Computed values

We ran MACE-MPA-0 (machine-learned potential) on the (110) facet of Ba-Cu-Bi compound BaCuBi (I41md) (5.0 Å thick film) and found that its specific surface energy is 0.45 J/m^2.
When a freestanding sheet of niobium tungsten sulfide Nb2WS6 (C2/m) (1-layer slab) is calculated with r2SCAN+D3(BJ), the work function is 5.66 eV.
We ran MACE-MPA-0+D3(BJ) (machine-learned potential) on rock salt MgO and found that its volume is 9.3 Å^3/atom. Experimentally, MgO (Fm-3m) has a volume of 9.34 Å³/atom (300 K, diffraction).
We ran DFT-PBEsol on the Ta-Nb-Co compound Ta3Nb4Co6 (R-3m) (remark: without LO-TO splitting) and found that its highest optical phonon frequency at Γ is 313 cm^-1.
We ran DFT (LDA) on the scandium phosphide Sc3P (Pnma) and found that its calculated bandgap is 0.00 eV.
We ran optPBE-vdW on AlBa2PSi (P21/m) and found that its calculated bandgap is 0.24 eV.
When the (010) facet of GeN2Sr6 (C2/m) (10.5 Å thick film) is calculated with HSEsol, the calculated bandgap is 0.00 eV.
When O5SSn (C2/c) is calculated with DFT (r2SCAN), the mean nearest-neighbour (NN) distance of sulfur for a coordination number of 4 is 1.472 Å.
When vanadium substituting for zinc in rock salt OZn (6.25% V-doped) is calculated with BLYP, the calculated largest energy gap near the Fermi level is 1.308 eV and the calculated energy of the lowest unoccupied state relative to the highest occupied state is 0.000 eV. Experiment gives undoped OZn (phase not stated) a band gap of 3.25 eV (host of activated phosphor).
We ran rev-vdW-DF2 on SeSn4Te7Zn4 (Cm) and found that its optical constant n at 193 nm is 1.175 and its absorption index k at 193 nm is 2.125.
We ran DFT-PBEsol on the (100) facet of Co-Pt compound Co2Pt (C2/m) (11.6 Å thick film) and found that its specific surface energy is 2.59 J/m^2.
When the lanthanum gold oxide LaAuO (P4/nmm) is calculated with DFT-PBEsol (remark: without LO-TO splitting), the highest optical phonon frequency at Γ is 446 cm^-1.
When lanthanum substituting for vanadium in scheelite-type O4ScV (substitution level 1/8) is calculated with DFT-PBEsol, the net spin magnetic moment per cell is 2 Bohr magnetons and the maximum local spin moment is 0.251 Bohr magnetons.
We ran DFT (LDA) on the (11-20) surface of NaN3 (R-3m) (10.9 Å film) and found that its VBM depth below vacuum is 5.67 eV.
We ran r2SCAN+SOC on BaRu2BP (I4mm) and found that its density of states within about 0.4 eV of the Fermi energy is 0.299 states/eV per atom.
We ran DFT (r2SCAN) on Ge2S8SiSn (P2) and found that its conduction-band effective mass is 0.90 mₑ.